At the rev-vdW-DF2 level, ordered In0.5Al0.5S [I4/mcm] shows a formation energy of -0.9 eV atom⁻¹.
According to DFT (r2SCAN), Bi2ScO4I [P4/mmm] has a total magnetic moment per atom of 0.0 Bohr magnetons per atom.
At the hybrid DFT (HSE06) level, As4OS4 [C2/c] shows a theoretical E_g of 2.3 eV.
According to DFT (r2SCAN), CsNbB2O6 [Pmn21] has an ion-clamped dielectric constant of 3.23, a min ω_opt(Γ) of 21 cm-1, a frequency of the highest optical mode at the Γ point (LO–TO splitting included) of 1529 cm-1 and an average frequency ω_avg of the polar lattice vibrations of 110 cm-1.
At the DFT (PBE) level, Ni2BeSi [Fm-3m] shows a volume per atom of 10 Å³ per atom.
At the hybrid DFT (HSE06) level, Cs4Br9Cl3 [R3m] shows a theoretical E_g of 3.2 eV.
At the DFT (r2SCAN) level, LaCeTaO6 [P321] shows an ε_s of 28.
At the r2SCAN+rVV10 level, La2Rh2Cd [P4/mbm] shows a formation energy of -0.7 eV atom⁻¹.
According to DFT (r2SCAN), Tl2MoSe4 [I-42m] has a m_e* of 1.04 m_0.
At the r2SCAN+rVV10 level, NaAlSe2 [Fdd2] shows a D_calc of 3.46 g cm⁻³ and a cohesive energy E_c of 3.78 eV atom⁻¹.
According to r2SCAN+rVV10, La2GeSiSe [R3m] has a volume per atom of 25 Å³ per atom.
At the r2SCAN with spin-orbit coupling level, bismuth oxytelluride (Bi2O2Te) [I4/mmm] shows an electronic band gap (r2SCAN meta-GGA, SOC included) of 0.00 eV and a topological bandgap E_g from r2SCAN of 0.00 eV.
According to hybrid DFT (HSE06), SnGeCl2F2 [P2_1] has a theoretical E_g of 4.5 eV.
At the hybrid DFT (HSE06) level, CuPaCl6 [R-3] shows a theoretical E_g of 2.4 eV.
At the r2SCAN, from the optical spectrum level, Nb6PtAl [Pm-3] shows a ħω_p (Drude) of 3.22 eV.
At the linear response in PBEsol level, AuTe2Br [Cmcm] shows an electron-phonon coupling constant of 0.10.
According to DFT (r2SCAN), Zr3B4C [R-3m] has an orientationally averaged coefficient of linear thermal expansion α_L at 300 K from fully quasiharmonic r²SCAN calculations of 5.4 10⁻⁶/K and a degree of cancellation of the positive CTE contribution by negative thermal expansion (NTE) modes at T = 300 K, calculated with r2SCAN of 0.0 %.
According to DFT (PBEsol), Ca2ThN4 [C2/m] has a volume per atom of 15 Å³ per atom.
According to r2SCAN+rVV10, B2SO6 [I-42d] has an ε_s of 7.
At the DFT (r2SCAN) level, NaReN2 [R3m] (temperature: 300) shows a lattice thermal conductivity along the most conductive direction at 300 K (BTE, r2SCAN) of 95.45 W/m-K, a lattice thermal conductivity along the least conductive direction at 300 K (r2SCAN) of 11.18 W/m-K, a κ_ph anisotropy (most conductive over least conductive direction) at T = 300 K in r2SCAN of 8.5, a direction-averaged phonon thermal conductivity of the isotopically pure crystal at 300 K from the Boltzmann transport equation with r2SCAN of 68.65 W/m-K, a mode-averaged phonon linewidth normalized by frequency at 300 K with the r2SCAN meta-GGA of 0.5 % and a four-phonon (4ph) share of scattering among the phonons responsible for heat transport at 300 K from the Peierls–Boltzmann equation in r2SCAN of 11 %.
At the DFT (r2SCAN) level, Sc2Ni2B2C3 [I4/mmm] shows a volume per atom of 10 Å³ per atom.
According to DFT (r2SCAN), Rb2ZnO2 [Cmcm] has a volume per atom of 21 Å³ per atom. In the lab, Rb2ZnO2 (P21/c) shows a volume of 21.15 Å³/atom (diffraction).
At the DFT (PBEsol) level, LiIrSn2 [Fm-3m] shows a volume per atom of 17 Å³ per atom.
At the r2SCAN+rVV10 level, Ba3I5Cl [Amm2] shows a D_calc of 5.11 g cm⁻³, a decomposition energy (negative if stable) of 7 meV/atom and a cohesive energy E_c of 3.96 eV atom⁻¹.